Calculated properties

Compound	Symmetry	System	observed	Theory	Result
HfO2	Pbca	+2.4% biaxial strain in the (001) plane	HfO2 (Pbca): a = 5.06, b = 10.017, c = 5.228 Å (diffraction, on the paper's own axes); unstrained HfO2 (phase not stated): density 10.2 g/cm³	GGA-PBE	a-axis lattice constant 5.297 Å; lattice parameter b 5.444 Å; c 10.02 Å; density 9.674 g cm⁻³; average nearest-neighbor distance 2.106 Å; shortest bond length from Hf to its first coordination sphere 2.060 Å
Eu2PbBi2	Ibam	-	-	PBE+U	a-axis lattice constant 8.496 Å; lattice parameter b 13.46 Å; c 6.987 Å
trigonal K<sub>1.5</sub>Na<sub>0.5</sub>CrO<sub>4</sub>	-	-2% uniaxial strain along [0001]	unstrained K1.5Na0.5CrO4 (P-3m1): a = 5.858, c = 7.523 Å; unstrained K1.5Na0.5CrO4 (hexagonal, P-3m1): density 2.767 g/cm³	GGA-PBE	a-axis lattice constant 5.974 Å; c 7.472 Å; density 2.677 g cm⁻³; average nearest-neighbor distance 1.930 Å; shortest bond length from Na to its first coordination sphere 2.392 Å; largest Na–ligand distance in the first coordination shell 2.392 Å
ordered ZnS<sub>0.5</sub>Se<sub>0.5</sub>	P3m1	+1% biaxial strain in the (0001) plane	-	GGA-PBEsol	a-axis lattice constant 3.918 Å; c 25.26 Å; density 4.783 g cm⁻³; average nearest-neighbor distance 2.364 Å; shortest bond length from S to its first coordination sphere 2.316 Å; largest S–ligand distance in the first coordination shell 2.369 Å
SiP<sub>2</sub>O<sub>7</sub>	P6<sub>3</sub>/m	+1.5% biaxial strain in the (0001) plane	unstrained SiP2O7 (AIII, monoclinic, P21/c): density 3.046 g/cm³ (single crystal, X-ray density, X-ray diffraction)	GGA-PBEsol	a-axis lattice constant 4.810 Å; c 12.00 Å; density 2.789 g cm⁻³; average nearest-neighbor distance 1.551 Å; shortest bond length from O to its first coordination sphere 1.521 Å; largest O–ligand distance in the first coordination shell 1.569 Å
WV<sub>4</sub>TaC<sub>6</sub>	P-6	-0.8% biaxial strain in the (0001) plane	-	r2SCAN meta-GGA	a-axis lattice constant 4.970 Å; c 5.469 Å; density 9.093 g cm⁻³; average nearest-neighbor distance 2.131 Å; shortest bond length from W to its first coordination sphere 2.133 Å; largest W–ligand distance in the first coordination shell 2.133 Å
ordered In<sub>0.75</sub>Al<sub>0.25</sub>P	Amm2	-	-	GGA-PBE	a-axis lattice constant 4.129 Å; lattice parameter b 8.261 Å; c 11.69 Å; density 4.127 g cm⁻³; average nearest-neighbor distance 2.480 Å; shortest bond length from Al to its first coordination sphere 2.412 Å
Al<sub>4</sub>Ni<sub>2</sub>W<sub>3</sub>	C222	-	-	GGA-PBEsol	a-axis lattice constant 4.717 Å; lattice parameter b 8.053 Å; c 6.669 Å; density 10.19 g cm⁻³; average nearest-neighbor distance 2.532 Å; shortest bond length from W to its first coordination sphere 2.500 Å
VMnNaF<sub>6</sub>	P4<sub>2</sub>nm	+0.5% biaxial strain in the (001) plane	-	r2SCAN meta-GGA	a-axis lattice constant 4.872 Å; c 9.668 Å; density 3.515 g cm⁻³; average nearest-neighbor distance 1.996 Å; shortest bond length from F to its first coordination sphere 1.936 Å; largest F–ligand distance in the first coordination shell 2.505 Å
La<sub>2</sub>BeSb<sub>2</sub>Te	P-6m2	-	-	r2SCAN meta-GGA	a-axis lattice constant 4.785 Å; c 11.80 Å; density 4.669 g cm⁻³; average nearest-neighbor distance 2.762 Å; shortest bond length from Te to its first coordination sphere 3.491 Å; largest Te–ligand distance in the first coordination shell 3.491 Å
Al<sub>2</sub>FeRu	P4/mmm	at 2 GPa	-	GGA-PBE	a-axis lattice constant 2.945 Å; c 5.864 Å; density 6.884 g cm⁻³; average nearest-neighbor distance 2.535 Å; shortest bond length from Fe to its first coordination sphere 2.522 Å; largest Fe–ligand distance in the first coordination shell 2.522 Å
ordered SnS<sub>0.5</sub>Se<sub>1.5</sub>	P-3m1	-0.5% biaxial strain in the (0001) plane	-	r2SCAN+D3(BJ)	a-axis lattice constant 3.766 Å; c 24.70 Å; density 5.544 g cm⁻³; average nearest-neighbor distance 2.664 Å; shortest bond length from S to its first coordination sphere 2.603 Å; largest S–ligand distance in the first coordination shell 2.603 Å
W2Se3Te	P3m1	+2.4% uniaxial strain along [1-100]	-	rev-vdW-DF2	a-axis lattice constant 3.416 Å; c 13.29 Å; density 9.183 g cm⁻³; average nearest-neighbor distance 2.582 Å; shortest bond length from W to its first coordination sphere 2.550 Å; largest W–ligand distance in the first coordination shell 2.734 Å
NiCoGeSi	Pmc2<sub>1</sub>	-	-	GGA-PBE	a-axis lattice constant 3.263 Å; lattice parameter b 5.906 Å; c 5.284 Å; density 7.121 g cm⁻³; average nearest-neighbor distance 2.307 Å; shortest bond length from Si to its first coordination sphere 2.293 Å
romarchite (SnO)	-	-	a = 3.796 Å (litharge type (B10)), density 6.45 g/cm³ (tP4)	rev-vdW-DF2	a-axis lattice constant 3.846 Å; c 4.846 Å; density 6.242 g cm⁻³; average nearest-neighbor distance 2.246 Å
Hf2ZrNbO8	Pmm2	-1.2% biaxial strain in the (010) plane	-	DFT-LDA	a-axis lattice constant 3.484 Å; lattice parameter b 3.560 Å; c 9.955 Å; density 8.999 g cm⁻³; average nearest-neighbor distance 2.045 Å; shortest bond length from Hf to its first coordination sphere 2.044 Å